Calculated properties

compound, space group, method, result, lab value
Ga3BP3Sb, Pmm2, PET-OMAD-S (machine-learned potential), formation energy -0.15 eV per atom, -
IrCo2Si6, "P-3m1, No. 164", SevenNet-l3i5 (machine-learned potential), lowest optical phonon at the zone centre (negative if imaginary) 64.43 cm⁻¹, -
Sr2GaTaO6, "I4/m, No. 87", DFT (PBEsol), lattice constant a 5.549 Å; lattice constant c 7.935 Å; density 7.093 g/cm³; mean distance to the nearest neighbour 2.106 Å, "a = 5.575, c = 7.895 Å (295 K, neutron powder diffraction)"
Sr3FeSn2Sb, Cmce, DFT (PBE), volume 33.8 Å³ per atom, -